Relaxed structures from a DFT study of K on Si's site in ZrSiO4 (I41/amd)

They can include metastable forms and reference structures, such as a clean host or a free molecule. Learned potentials proposed many of the starting structures, and made any amorphous part.

A periodic cell (KO64Si15Zr16, charge -2, atomic moments summing to 0.9 μB), relaxed in r2SCAN with forces of up to 0.18 eV/Å left:
96
Lattice="6.6226 -6.6226 5.988 6.6226 6.6226 5.988 -6.6226 -6.6226 5.988" pbc="T T T"
O 1.183 -1.518 2.624
O -1.264 -1.675 2.687
Si -0.023 -1.627 3.713
Zr 3.546 1.694 3.721
O 3.249 -2.814 4.128
O 3.317 -0.381 4.154
O 0.028 -2.861 4.771
O 0.012 -0.426 4.81
Zr 0.004 -4.959 5.206
Si 3.301 -1.609 5.215
O 4.432 -4.834 5.57
O 4.489 1.679 5.649
O -4.539 -5.031 5.693
O 2.064 -4.957 5.68
O -2.081 -4.947 5.654
O 1.934 1.487 6.065
O 2.095 -1.619 6.29
O 4.519 -1.634 6.271
Zr 6.564 5.01 6.598
O 6.134 -6.367 6.75
Si -3.29 -4.957 6.712
Si 3.318 -4.953 6.731
Zr 6.613 -1.799 6.676
Zr 0.008 -1.642 6.694
Si 3.346 1.637 6.805
O 6.584 -3.7 6.919
O 0.03 -6.173 7.121
O 0.035 -3.746 7.115
O 6.61 0.423 7.162
O 6.597 2.865 7.151
O 3.35 -6.208 7.748
O -3.277 -6.152 7.82
O -3.322 -3.752 7.799
O 3.356 -3.743 7.8
O 3.445 0.418 7.861
O 3.362 2.869 7.851
Zr -3.333 -8.269 8.218
Zr 3.314 -8.274 8.213
Si 0.133 -4.958 8.193
Zr 3.342 -1.677 8.219
Si 6.594 1.646 8.214
K 7.449 -5.442 8.258
O -1.245 -8.191 8.622
O 1.215 -8.221 8.596
O 1.248 -1.751 8.571
O -1.208 -1.722 8.583
O 5.402 -1.677 8.641
O 7.865 -1.745 8.707
O -1.088 -4.954 9.266
O 1.321 -4.972 9.267
O 5.395 1.671 9.315
O 7.818 1.666 9.299
O 5.424 -4.957 9.544
Si 0.028 -1.723 9.636
Si -0.004 -8.228 9.67
Zr 3.495 -4.966 9.746
Si 6.603 -1.677 9.723
Zr 3.285 1.65 9.738
Zr 9.9 1.683 9.747
O 3.305 -7.064 10.143
O 8.225 -4.591 10.136
O 10.102 -2.833 10.098
O 3.308 -0.436 10.148
O 3.262 -9.508 10.168
O 3.309 -2.869 10.165
O 9.933 -0.417 10.174
O 0.091 -0.466 10.599
O -0.006 -9.483 10.654
O -0.001 -2.919 10.736
O 0.003 -7.029 10.756
O 6.615 -0.413 10.757
O 6.486 -2.811 10.876
Si 3.297 -8.275 11.216
Zr 0.063 -4.989 11.241
Si 9.929 -1.67 11.203
Si 3.295 -1.646 11.219
Zr -0.091 -11.601 11.256
Zr 6.507 -4.932 11.3
O 2.058 -4.967 11.679
O 4.467 -4.959 11.78
O 8.681 -1.71 12.234
O 2.102 -8.258 12.306
O 4.528 -8.284 12.271
O 11.098 -1.779 12.298
O 2.082 -1.629 12.292
O 4.495 -1.617 12.311
Zr 6.602 -1.641 12.699
Si 3.227 -4.962 12.78
O 6.503 -6.214 13.207
O 6.535 -3.716 13.212
O 3.242 -6.184 13.839
O 3.229 -3.725 13.823
Zr 3.309 -8.263 14.215
Si 6.588 -4.968 14.246
O 5.351 -4.961 15.292
O 7.855 -4.971 15.25

A periodic cell (KO64Si15Zr16, charge +2, net moment 1 μB), relaxed in HSE06 with forces of up to 0.24 eV/Å left:
96
Lattice="6.6226 -6.6226 5.988 6.6226 6.6226 5.988 -6.6226 -6.6226 5.988" pbc="T T T"
O 1.05 0.54 2.312
O 1.211 -1.828 2.662
O -1.209 -1.647 2.653
Si 0.001 -1.693 3.74
Zr 3.426 1.671 3.733
O 3.297 -0.44 4.145
O 3.362 -2.879 4.199
O -0.047 -2.886 4.837
O 0.081 -0.465 4.796
Si 3.333 -1.645 5.247
Zr -0.006 -4.957 5.272
O 2.076 1.671 5.529
O -2.124 -4.95 5.617
O 4.524 1.663 5.638
O 2.147 -4.957 5.656
O 4.655 -4.972 5.749
O -4.612 -4.928 5.721
O 2.119 -1.665 6.327
O 4.571 -1.62 6.315
Si -3.307 -4.95 6.72
Zr 0.002 -1.656 6.709
Zr 6.651 -1.319 6.7
Si 3.251 1.674 6.669
Zr 6.612 4.889 6.749
Si 3.342 -4.979 6.752
O 0.013 -3.75 7.147
O 6.644 0.569 7.144
O 6.59 2.908 7.138
O 0.009 -6.183 7.166
O 6.758 -6.109 7.337
O -3.202 -6.165 7.801
O 3.308 -6.191 7.816
K 5.955 -3.814 7.752
O -3.303 -3.739 7.806
O 3.391 -3.736 7.808
O 3.267 0.463 7.767
O 3.28 2.879 7.768
Zr -3.293 -8.287 8.245
Zr 3.3 -8.261 8.237
Si 0.039 -4.96 8.225
Zr 3.267 -1.618 8.241
Si 6.614 1.752 8.263
O 7.786 -1.682 8.585
O 5.402 -1.53 8.637
O -1.213 -8.325 8.689
O 1.207 -8.334 8.68
O -1.228 -1.633 8.656
O 1.198 -1.621 8.651
O 7.834 -4.946 8.928
O -1.184 -4.929 9.305
O 1.226 -4.932 9.313
O 5.386 1.681 9.293
O 7.814 1.703 9.338
O 5.316 -5.082 9.558
Si -0.014 -1.637 9.72
Si 6.616 -1.607 9.729
Zr 3.332 1.679 9.677
Zr 9.898 1.669 9.749
Si 0.002 -8.314 9.762
Zr 3.364 -4.978 9.805
O 3.303 -9.509 10.15
O 9.922 -2.856 10.135
O 3.269 -7.079 10.162
O 3.308 -2.829 10.15
O 3.277 -0.394 10.154
O 9.928 -0.426 10.163
O 6.628 -2.877 10.728
O 0.009 -7.023 10.775
O -0.006 -2.843 10.801
O -0.007 -0.432 10.83
O 6.647 -0.416 10.814
O 0.002 -9.487 10.93
Zr 0.036 -11.636 10.979
Si 3.301 -8.291 11.228
Zr 6.458 -4.989 11.184
Zr 0.012 -4.894 11.168
Si 3.304 -1.621 11.232
Si 9.928 -1.648 11.232
O 2.045 -4.94 11.68
O 4.47 -4.963 11.795
O 2.073 -8.279 12.301
O 4.511 -8.262 12.311
O 4.528 -1.652 12.307
O 8.713 -1.654 12.309
O 2.085 -1.605 12.316
O 11.16 -1.638 12.294
Zr 6.626 -1.658 12.726
Si 3.222 -4.957 12.791
O 6.594 -6.195 13.104
O 6.596 -3.736 13.096
O 3.199 -6.179 13.852
O 3.242 -3.744 13.859
Si 6.592 -4.961 14.129
Zr 3.321 -8.267 14.226
O 5.399 -4.965 15.244
O 7.813 -4.96 15.223

A periodic cell (KO64Si15Zr16, charge +1), relaxed in HSE06 with forces of up to 0.18 eV/Å left:
96
Lattice="6.6226 -6.6226 5.988 6.6226 6.6226 5.988 -6.6226 -6.6226 5.988" pbc="T T T"
O 1.274 0.772 1.894
O 1.211 -1.723 2.673
O -1.22 -1.637 2.662
Si -0.006 -1.672 3.74
Zr 3.355 1.658 3.732
O 3.343 -2.877 4.198
O 3.327 -0.446 4.156
O -0.031 -2.888 4.821
O 0.022 -0.489 4.842
Zr -0.008 -4.958 5.273
Si 3.331 -1.65 5.25
O -4.551 -4.951 5.628
O -2.112 -4.937 5.627
O 2.07 1.674 5.561
O 4.516 1.672 5.65
O 4.628 -4.956 5.724
O 2.141 -4.949 5.67
O 2.116 -1.666 6.328
O 4.565 -1.624 6.321
Si -3.316 -4.98 6.725
Zr -0.006 -1.661 6.713
Zr 6.633 -1.314 6.704
Si 3.253 1.677 6.686
Si 3.349 -4.971 6.758
Zr 6.616 4.971 6.76
O 0.002 -3.761 7.143
O 6.623 0.585 7.146
O 0.003 -6.196 7.178
O 6.68 -6.061 7.178
O 6.601 2.952 7.164
O -3.052 -6.181 7.801
O 3.294 -6.191 7.815
O -3.376 -3.754 7.797
O 3.419 -3.731 7.813
O 3.271 0.458 7.773
O 3.28 2.885 7.781
K 6.124 -3.85 7.852
Zr -3.298 -8.265 8.25
Zr 3.299 -8.256 8.238
Si 0.011 -4.966 8.232
Zr 3.271 -1.627 8.243
Si 6.611 1.778 8.265
O -1.234 -1.67 8.646
O 1.199 -1.651 8.643
O 7.787 -1.655 8.592
O 5.403 -1.536 8.636
O -1.211 -8.352 8.695
O 1.206 -8.34 8.689
O 7.859 -5.174 9.14
O -1.202 -4.904 9.316
O 1.205 -4.929 9.316
O 5.385 1.688 9.298
O 7.814 1.701 9.338
O 5.272 -5.092 9.561
Si -0.018 -1.663 9.705
Si 6.614 -1.6 9.733
Zr 3.318 1.676 9.693
Si 0 -8.329 9.773
Zr 3.346 -4.975 9.816
Zr 9.902 1.671 9.755
O 3.303 -9.5 10.149
O 9.917 -2.854 10.136
O 3.302 -0.409 10.149
O 3.254 -7.079 10.169
O 3.296 -2.835 10.155
O 9.923 -0.425 10.166
O 6.622 -2.879 10.716
O -0.003 -7.028 10.779
O -0.001 -2.838 10.815
O -0.021 -0.442 10.78
O 6.639 -0.415 10.821
O 0.005 -9.495 10.946
Zr 0.033 -11.67 11.023
Zr 6.477 -5.02 11.141
Si 3.289 -8.29 11.233
Zr -0.011 -4.876 11.174
Si 3.31 -1.627 11.234
Si 9.927 -1.648 11.233
O 2.034 -4.942 11.691
O 4.472 -4.963 11.801
O 2.059 -8.273 12.305
O 4.495 -8.28 12.319
O 4.535 -1.673 12.304
O 8.709 -1.659 12.309
O 2.091 -1.584 12.315
O 11.157 -1.629 12.296
Zr 6.622 -1.678 12.733
Si 3.223 -4.954 12.793
O 6.589 -6.208 13.116
O 6.601 -3.746 13.094
O 3.203 -6.18 13.854
O 3.232 -3.738 13.861
Si 6.589 -4.968 14.136
Zr 3.312 -8.276 14.231
O 7.81 -4.967 15.227
O 5.393 -4.967 15.251

A periodic cell (KO64Si15Zr16, net moment 1 μB), relaxed in HSE06 with forces of up to 0.22 eV/Å left:
96
Lattice="6.6226 -6.6226 5.988 6.6226 6.6226 5.988 -6.6226 -6.6226 5.988" pbc="T T T"
O 0.718 0.255 1.441
O 1.257 -1.802 2.733
O -1.189 -1.619 2.655
Si 0.011 -1.68 3.749
Zr 3.225 1.652 3.832
O 3.347 -2.883 4.194
O 3.352 -0.457 4.175
O -0.057 -2.89 4.835
O 0.003 -0.494 4.839
Zr -0.028 -4.945 5.298
Si 3.333 -1.658 5.252
O 4.539 -4.892 5.598
O 2.096 -4.952 5.674
O -4.659 -4.921 5.684
O -2.177 -4.946 5.672
O 4.578 1.671 5.706
O 2.129 1.68 5.796
O 2.119 -1.66 6.325
O 4.563 -1.624 6.324
Si 3.338 -4.948 6.727
Zr -0.006 -1.652 6.707
Zr 6.611 -1.311 6.718
Si -3.398 -4.968 6.751
Si 3.372 1.676 6.791
Zr 6.619 4.95 6.753
O 6.166 -6.093 6.923
O -0.019 -3.753 7.149
O -0.017 -6.183 7.176
O 6.614 0.576 7.174
O 6.598 2.946 7.174
O -3.309 -6.199 7.797
O 3.349 -6.181 7.776
O -3.458 -3.73 7.8
O 3.4 -3.716 7.776
K 6.81 -3.931 7.875
O 3.382 0.449 7.864
O 3.38 2.891 7.872
Zr 3.318 -8.248 8.245
Si -0.001 -4.959 8.247
Zr 3.297 -1.651 8.246
Zr -3.305 -8.271 8.259
Si 6.603 1.778 8.279
O -1.219 -1.658 8.644
O 1.219 -1.677 8.625
O 5.437 -1.626 8.616
O 7.812 -1.579 8.622
O -1.206 -8.331 8.689
O 1.218 -8.319 8.697
O -1.214 -4.92 9.312
O 1.221 -4.929 9.3
O 5.393 1.701 9.342
O 7.812 1.708 9.34
O 5.345 -4.951 9.469
O 7.946 -5.039 9.539
Si 0.01 -1.663 9.69
Si 6.62 -1.576 9.741
Zr 3.317 1.677 9.74
Zr 9.877 1.678 9.728
Si 0.002 -8.308 9.767
Zr 3.444 -4.959 9.776
O 3.325 -2.833 10.139
O 9.911 -2.832 10.144
O 3.297 -9.493 10.182
O 3.295 -7.073 10.154
O 3.288 -0.412 10.185
O 9.941 -0.41 10.178
O 0.045 -0.424 10.727
O -0.005 -7.025 10.786
O 0.004 -2.835 10.803
O 6.649 -2.808 10.77
O 6.599 -0.375 10.809
Zr -0.06 -11.627 10.923
O -0.013 -9.485 10.928
Zr 6.624 -4.984 11.077
Si 3.284 -8.269 11.242
Zr 0.006 -4.882 11.153
Si 3.313 -1.647 11.243
Si 9.926 -1.641 11.241
O 4.496 -4.982 11.749
O 2.044 -4.943 11.684
O 2.041 -8.253 12.298
O 4.484 -8.272 12.335
O 2.097 -1.693 12.311
O 4.534 -1.654 12.315
O 11.149 -1.684 12.298
O 8.715 -1.631 12.326
Zr 6.622 -1.663 12.727
Si 3.257 -4.962 12.757
O 6.628 -6.218 13.11
O 6.612 -3.721 13.082
O 3.221 -6.182 13.838
O 3.268 -3.75 13.842
Si 6.622 -4.959 14.087
Zr 3.322 -8.27 14.244
O 5.397 -4.964 15.181
O 7.823 -4.933 15.201

A periodic cell (KO64Si15Zr16, charge -1), relaxed in HSE06 with forces of up to 0.14 eV/Å left:
96
Lattice="6.6226 -6.6226 5.988 6.6226 6.6226 5.988 -6.6226 -6.6226 5.988" pbc="T T T"
O 1.242 -1.632 2.664
O -1.218 -1.544 2.669
Si 0.016 -1.614 3.716
Zr 3.18 1.65 3.756
O 3.33 -2.877 4.13
O 3.331 -0.443 4.156
O 0.004 -2.852 4.776
O -0.007 -0.425 4.833
Zr -0.01 -4.961 5.183
Si 3.324 -1.665 5.211
O -4.46 -4.991 5.594
O 2.069 -4.973 5.635
O 4.517 -4.944 5.648
O -2.08 -4.952 5.669
O 4.59 1.653 5.686
O 2.226 1.695 5.818
O 2.105 -1.663 6.282
O 4.518 -1.662 6.304
Zr 6.649 -1.749 6.629
Zr 6.645 5.088 6.645
Si -3.323 -4.974 6.734
Si 3.287 -4.965 6.674
Zr 0.001 -1.66 6.7
Si 3.46 1.667 6.821
O 6.692 -6.267 6.896
O 6.804 -3.635 6.868
O -0.052 -6.179 7.095
O -0.045 -3.756 7.101
O 6.649 0.449 7.148
O 6.644 2.879 7.144
O -3.336 -6.203 7.779
O 3.315 -6.151 7.791
O -3.37 -3.752 7.787
O 3.297 -3.774 7.787
O 3.415 0.44 7.858
O 3.431 2.888 7.867
Zr -3.327 -8.262 8.195
Zr 3.333 -8.285 8.214
Si -0.17 -4.97 8.162
Zr 3.322 -1.634 8.205
Si 6.653 1.666 8.211
K 5.742 -4.869 8.471
O -1.223 -8.206 8.56
O 1.225 -8.195 8.587
O 1.224 -1.753 8.576
O -1.22 -1.7 8.585
O 7.864 -1.655 8.642
O 5.404 -1.804 8.662
O -1.329 -4.961 9.257
O 1.053 -4.974 9.25
O 5.439 1.662 9.307
O 7.86 1.679 9.301
Si -0.011 -8.212 9.643
Zr 2.976 -4.955 9.597
O 7.859 -5.006 9.591
Si 0.006 -1.712 9.652
Si 6.648 -1.691 9.702
Zr 9.966 1.65 9.728
Zr 3.341 1.666 9.768
O 3.326 -9.447 10.132
O 3.287 -7.009 10.107
O 3.192 -2.871 10.07
O 9.942 -2.871 10.144
O 3.338 -0.455 10.124
O 9.957 -0.437 10.155
O -0.04 -9.457 10.631
O 0.034 -0.466 10.642
O -0.001 -7.01 10.735
O 4.797 -4.779 10.73
O -0.002 -2.915 10.739
O 6.704 -2.874 10.818
O 6.615 -0.447 10.755
Si 3.326 -8.225 11.196
Si 3.305 -1.685 11.179
Si 9.945 -1.658 11.213
Zr 0.065 -11.582 11.295
Zr -0.056 -4.957 11.252
Zr 6.896 -4.986 11.345
O 2.154 -4.946 11.591
O 4.653 -5.407 11.997
O 4.539 -1.73 12.226
O 4.534 -8.263 12.273
O 2.121 -8.2 12.262
O 2.121 -1.685 12.274
O 8.733 -1.652 12.293
O 11.146 -1.666 12.295
Zr 6.624 -1.654 12.671
Si 3.225 -5.018 12.787
O 6.814 -6.216 13.219
O 6.664 -3.751 13.178
O 3.309 -3.758 13.768
O 3.203 -6.206 13.855
Zr 3.29 -8.318 14.205
Si 6.674 -4.973 14.26
O 5.4 -5.003 15.248
O 7.901 -4.921 15.304

A periodic cell (KO64Si15Zr16, charge -3), relaxed in HSE06:
96
Lattice="6.6226 -6.6226 5.988 6.6226 6.6226 5.988 -6.6226 -6.6226 5.988" pbc="T T T"
O -1.2 -1.616 2.649
O 1.255 -1.629 2.729
Si -0.006 -1.659 3.74
O 1.459 1.067 3.84
Zr 3.31 1.578 3.919
O 3.483 -0.522 4.131
O 3.337 -2.926 4.214
O -0.009 -2.919 4.781
O -0.172 -0.551 4.911
Zr -0.006 -4.98 5.236
Si 3.3 -1.673 5.236
O 4.423 -5.144 5.561
O -2.099 -4.966 5.673
O 2.055 -4.981 5.691
O -4.532 -4.891 5.698
O 4.574 1.631 5.724
O 2.147 1.835 5.885
O 2.047 -1.638 6.257
O 4.451 -1.492 6.341
O 6.044 -3.516 6.636
Zr 6.551 -1.665 6.555
Si 3.315 -4.98 6.732
Zr -0.029 -1.686 6.728
Zr 6.632 5.153 6.689
Si -3.304 -4.991 6.757
Si 3.394 1.699 6.841
O 6.641 -6.202 6.912
O -0.016 -6.187 7.134
O -0.018 -3.77 7.144
O 6.617 0.456 7.147
O 6.635 2.894 7.173
O 3.345 -3.719 7.743
O -3.297 -6.238 7.775
O 3.358 -6.174 7.822
O -3.346 -3.797 7.862
O 3.335 0.462 7.886
O 3.455 2.911 7.906
Zr -3.303 -8.284 8.23
Zr 3.354 -8.242 8.23
Si 0.02 -4.984 8.24
K 7.364 -4.239 8.229
Zr 3.312 -1.653 8.23
Si 6.613 1.669 8.219
O -1.188 -8.257 8.573
O 1.262 -8.144 8.556
O -1.237 -1.715 8.625
O 1.215 -1.71 8.606
O 7.799 -1.702 8.598
O 5.359 -1.644 8.684
O -1.193 -4.983 9.313
O 1.245 -4.96 9.287
O 5.409 1.631 9.325
O 7.826 1.634 9.316
O 5.396 -4.955 9.548
Si 0.049 -8.203 9.619
Si -0.002 -1.697 9.681
Si 6.605 -1.656 9.702
Zr 9.911 1.62 9.732
Zr 3.505 -4.965 9.771
Zr 3.291 1.67 9.769
O 3.296 -2.861 10.135
O 9.913 -2.894 10.148
O 9.882 -0.488 10.111
O 3.321 -9.483 10.154
O 3.318 -7.069 10.176
O 3.277 -0.428 10.184
O 0.177 -9.452 10.573
O -0.015 -7.024 10.737
O -0.009 -0.446 10.663
O 0.007 -2.884 10.773
O 6.702 -2.884 10.762
O 6.633 -0.451 10.787
Zr -0.087 -11.565 11.246
Si 3.295 -8.287 11.235
Zr 6.655 -5.06 11.201
Zr 0.048 -4.926 11.224
Si 3.307 -1.667 11.224
Si 9.931 -1.678 11.213
O 2.091 -4.963 11.674
O 4.529 -4.986 11.785
O 2.079 -8.309 12.3
O 4.485 -8.335 12.337
O 2.112 -1.681 12.313
O 4.545 -1.695 12.264
O 8.735 -1.655 12.294
O 11.149 -1.654 12.272
Zr 6.644 -1.683 12.68
Si 3.277 -4.976 12.767
O 6.637 -6.213 13.177
O 6.626 -3.727 13.17
O 3.255 -6.21 13.822
O 3.266 -3.759 13.842
Zr 3.29 -8.307 14.218
Si 6.633 -4.964 14.218
O 5.383 -4.964 15.258
O 7.869 -4.969 15.267

A periodic cell (KO64Si15Zr16, charge -2, net moment 1 μB), relaxed in HSE06 with forces of up to 0.15 eV/Å left:
96
Lattice="6.6226 -6.6226 5.988 6.6226 6.6226 5.988 -6.6226 -6.6226 5.988" pbc="T T T"
O -1.213 -1.631 2.648
O 1.245 -1.57 2.736
Si -0.022 -1.642 3.743
Zr 3.51 1.622 3.807
O 1.532 1.103 4.014
O 3.505 -0.482 4.13
O 3.32 -2.892 4.192
O -0.011 -2.904 4.779
O -0.176 -0.522 4.909
Zr 0 -4.974 5.215
Si 3.307 -1.647 5.226
O 4.432 -5.103 5.572
O -2.086 -4.982 5.663
O 2.063 -4.975 5.685
O -4.526 -4.889 5.697
O 4.552 1.645 5.683
O 2.072 1.768 5.834
O 2.055 -1.614 6.251
O 4.465 -1.528 6.332
Zr 6.562 -1.682 6.577
Si -3.29 -4.975 6.736
Si 3.317 -4.977 6.736
O 6.133 -3.542 6.709
Zr -0.022 -1.677 6.717
Zr 6.622 5.139 6.683
Si 3.356 1.67 6.792
O 6.627 -6.216 6.916
O 0.016 -6.182 7.122
O 0.015 -3.763 7.129
O 6.614 0.458 7.147
O 6.64 2.893 7.165
O -3.316 -6.181 7.819
O 3.358 -6.181 7.815
O 3.351 -3.728 7.761
O 3.384 2.892 7.846
O -3.295 -3.783 7.85
O 3.329 0.451 7.851
Zr -3.312 -8.279 8.239
Zr 3.346 -8.251 8.217
Si 0.094 -4.975 8.209
Zr 3.315 -1.659 8.222
Si 6.604 1.672 8.217
K 7.418 -4.385 8.272
O -1.195 -8.233 8.569
O 1.251 -8.16 8.561
O 7.803 -1.758 8.607
O -1.239 -1.726 8.618
O 1.212 -1.704 8.598
O 5.358 -1.638 8.682
O -1.131 -4.973 9.281
O 1.286 -4.96 9.283
O 5.394 1.648 9.31
O 7.815 1.639 9.316
Si 0.036 -8.199 9.627
O 5.404 -4.977 9.574
Si -0.004 -1.699 9.675
Si 6.601 -1.672 9.703
Zr 3.285 1.666 9.745
Zr 3.488 -4.965 9.756
Zr 9.902 1.634 9.752
O 3.318 -9.488 10.137
O 3.301 -2.862 10.145
O 9.93 -2.913 10.148
O 9.883 -0.49 10.111
O 3.317 -7.065 10.17
O 3.27 -0.426 10.168
O 0.123 -9.448 10.591
O -0.01 -7.011 10.736
O -0.017 -0.45 10.664
O 0.007 -2.894 10.762
O 6.666 -2.888 10.783
O 6.638 -0.453 10.776
Si 3.298 -8.289 11.223
Zr 0.075 -4.931 11.245
Si 3.303 -1.655 11.222
Si 9.928 -1.683 11.208
Zr -0.084 -11.568 11.261
Zr 6.516 -5.014 11.284
O 2.081 -4.966 11.673
O 4.488 -4.956 11.802
O 2.086 -8.305 12.295
O 4.488 -8.325 12.327
O 2.112 -1.662 12.318
O 4.534 -1.664 12.276
O 8.725 -1.667 12.282
O 11.142 -1.663 12.269
Zr 6.64 -1.664 12.679
Si 3.238 -4.963 12.789
O 6.583 -6.202 13.196
O 6.594 -3.732 13.181
O 3.24 -6.199 13.831
O 3.238 -3.746 13.852
Zr 3.289 -8.287 14.208
Si 6.61 -4.96 14.246
O 5.362 -4.953 15.277
O 7.856 -4.969 15.276

A periodic cell (KO64Si15Zr16, charge +3, net moment 2 μB), relaxed in HSE06 with forces of up to 0.20 eV/Å left:
96
Lattice="6.6226 -6.6226 5.988 6.6226 6.6226 5.988 -6.6226 -6.6226 5.988" pbc="T T T"
O -1.218 -1.613 2.582
O 1.177 -1.518 2.622
Zr 3.671 1.582 3.626
Si -0.041 -1.601 3.708
O 3.257 -2.896 4.142
O 3.462 -0.488 4.085
O -0.014 -2.844 4.762
O -0.151 -0.408 4.798
O 1.851 1.317 4.784
Zr -0.011 -4.963 5.202
Si 3.319 -1.668 5.2
O 4.443 -5.048 5.53
O -2.116 -5.018 5.615
O 4.503 1.618 5.618
O 2.056 -4.993 5.66
O -4.6 -4.936 5.688
O 4.525 -1.678 6.293
O 2.085 -1.597 6.259
Si -3.32 -4.977 6.679
Si 3.309 -4.988 6.703
Zr -0.012 -1.67 6.699
Zr 6.587 -1.499 6.693
Zr 6.598 4.856 6.713
Si 3.411 1.693 6.803
O 6.158 -4.352 7.009
O 0.036 -6.192 7.119
O 6.396 -5.628 7.125
O 0.03 -3.748 7.1
O 6.602 0.475 7.127
O 6.607 2.866 7.141
O -3.381 -6.158 7.811
O 3.368 -6.184 7.802
O -3.217 -3.774 7.778
O 3.35 -3.76 7.769
O 3.324 0.437 7.791
O 3.435 2.888 7.865
Si 0.147 -4.964 8.149
Zr -3.312 -8.322 8.218
Zr 3.293 -8.264 8.225
Zr 3.282 -1.672 8.203
Si 6.591 1.666 8.239
O -1.214 -8.274 8.636
O 1.209 -1.672 8.632
O 5.396 -1.672 8.587
O 7.784 -1.718 8.596
O 1.209 -8.304 8.653
K 7.729 -4.231 8.68
O -1.217 -1.66 8.652
O -1.033 -4.974 9.273
O 1.308 -4.956 9.26
O 5.381 1.637 9.296
O 7.796 1.644 9.305
O 5.488 -4.969 9.469
Si -0.009 -8.292 9.725
Zr 3.316 -4.975 9.726
Si 0.004 -1.667 9.718
Si 6.574 -1.661 9.707
Zr 9.867 1.621 9.729
Zr 3.301 1.655 9.73
O 3.303 -7.059 10.149
O 9.905 -2.96 10.109
O 3.336 -2.89 10.136
O 9.876 -0.514 10.115
O 3.274 -0.447 10.13
O 3.314 -9.499 10.158
O 6.586 -2.942 10.721
O 0.003 -7.036 10.778
O -0.003 -2.906 10.779
O 0.01 -0.484 10.848
O 6.597 -0.468 10.789
O -0.033 -9.469 10.859
Zr -0.067 -11.619 11.022
Si 3.292 -8.281 11.226
Zr 0.056 -4.96 11.194
Si 3.292 -1.663 11.209
Si 9.906 -1.729 11.197
Zr 6.429 -4.983 11.405
O 2.04 -4.969 11.645
O 4.422 -4.993 11.702
O 8.607 -4.55 11.976
O 2.064 -8.305 12.3
O 4.504 -8.261 12.313
O 2.067 -1.677 12.286
O 8.703 -1.697 12.296
O 11.145 -1.701 12.252
O 4.503 -1.649 12.298
Zr 6.606 -1.647 12.726
Si 3.213 -4.977 12.761
O 6.61 -6.191 13.155
O 6.445 -3.728 13.175
O 3.214 -6.2 13.812
O 3.222 -3.761 13.815
Zr 3.34 -8.257 14.207
Si 6.584 -4.96 14.203
O 7.821 -4.927 15.241
O 5.362 -5.022 15.253

A periodic cell (KO64Si15Zr16, charge +3, net moment 2 μB), relaxed in DD-RSH-CAM with forces of up to 0.12 eV/Å left:
96
Lattice="6.6226 -6.6226 5.988 6.6226 6.6226 5.988 -6.6226 -6.6226 5.988" pbc="T T T"
O -1.209 -1.609 2.586
O 1.169 -1.537 2.621
Zr 3.671 1.581 3.629
Si -0.039 -1.606 3.711
O 3.268 -2.886 4.142
O 3.448 -0.493 4.088
O -0.016 -2.838 4.767
O -0.133 -0.415 4.797
O 1.849 1.349 4.788
Zr -0.008 -4.965 5.2
Si 3.321 -1.667 5.201
O 4.439 -5.042 5.537
O -2.117 -5.007 5.621
O 4.492 1.618 5.621
O 2.061 -4.99 5.66
O -4.58 -4.946 5.67
O 4.523 -1.669 6.289
O 2.097 -1.603 6.264
Si -3.321 -4.977 6.678
Si 3.307 -4.987 6.701
Zr -0.01 -1.678 6.691
Zr 6.589 -1.482 6.69
Zr 6.599 4.83 6.711
Si 3.412 1.69 6.809
O 6.201 -4.349 6.987
O 0.035 -6.183 7.119
O 6.428 -5.605 7.102
O 0.029 -3.758 7.104
O 6.599 0.481 7.13
O 6.602 2.852 7.142
O -3.373 -6.151 7.808
O 3.358 -6.177 7.799
O -3.243 -3.782 7.779
O 3.348 -3.769 7.77
O 3.33 0.443 7.8
O 3.429 2.879 7.869
Zr -3.316 -8.324 8.218
Zr 3.296 -8.263 8.224
Si 0.136 -4.966 8.153
Zr 3.286 -1.674 8.204
Si 6.592 1.663 8.243
O -1.205 -8.271 8.633
O 1.2 -8.297 8.648
O -1.209 -1.667 8.648
O 1.201 -1.67 8.631
O 5.403 -1.676 8.588
O 7.775 -1.72 8.598
K 7.715 -4.223 8.7
O -1.037 -4.976 9.274
O 1.291 -4.959 9.262
O 5.391 1.639 9.299
O 7.792 1.644 9.304
O 5.469 -4.972 9.471
Si -0.008 -8.287 9.72
Zr 3.29 -4.975 9.727
Si 0.003 -1.67 9.715
Si 6.573 -1.66 9.708
Zr 9.863 1.623 9.741
Zr 3.313 1.655 9.738
O 3.305 -7.062 10.149
O 9.914 -2.952 10.112
O 3.329 -2.886 10.138
O 3.28 -0.459 10.132
O 9.885 -0.522 10.116
O 3.308 -9.486 10.158
O 6.585 -2.935 10.722
O -0.028 -9.458 10.848
O 0 -7.04 10.776
O -0.003 -2.903 10.777
O 0.003 -0.494 10.841
O 6.596 -0.474 10.788
Zr -0.065 -11.62 11.009
Si 3.292 -8.277 11.225
Zr 0.058 -4.961 11.197
Si 3.292 -1.666 11.211
Si 9.91 -1.729 11.198
Zr 6.421 -4.985 11.41
O 2.04 -4.972 11.651
O 4.412 -4.989 11.707
O 8.612 -4.575 11.988
O 2.07 -8.291 12.297
O 4.496 -8.263 12.313
O 2.072 -1.678 12.284
O 4.495 -1.655 12.3
O 8.713 -1.7 12.294
O 11.141 -1.706 12.254
Zr 6.608 -1.641 12.717
Si 3.21 -4.976 12.763
O 6.597 -6.185 13.151
O 6.453 -3.735 13.171
O 3.22 -6.188 13.817
O 3.223 -3.77 13.819
Zr 3.34 -8.252 14.208
Si 6.583 -4.961 14.197
O 5.371 -5.016 15.249
O 7.812 -4.936 15.234
